* rutile TaO2 [P42/mnm]: r²SCAN volume per atom 12 Å³/atom; vs measured: TaO2 (I41/a): volume = 11.31 Å³/atom (diffraction)
* monoclinic Nb6C5N [C2/m, No. 12]: r²SCAN volume per atom 11 Å³/atom
* rhombohedral Co4Be17Al3 intermetallic [R3m, No. 160]: r²SCAN volume per atom 9 Å³/atom
* monoclinic Cu2SiSe3 [Cc, No. 9]: r²SCAN volume per atom 21 Å³/atom
* cubic LiHfRhSn intermetallic [F-43m, No. 216]: r2SCAN+rVV10 volume per atom 16 Å³/atom
* alpha-magnesium silver antimonide: r²SCAN volume per atom 22 Å³/atom; vs measured: volume = 22.27 Å³/atom (diffraction)
* rhombohedral tantalum niobium nitride TaNbN3 [R-3, No. 148]: r²SCAN volume per atom 12 Å³/atom
* TbDyTe2 [R-3m]: r²SCAN volume per atom 29 Å³/atom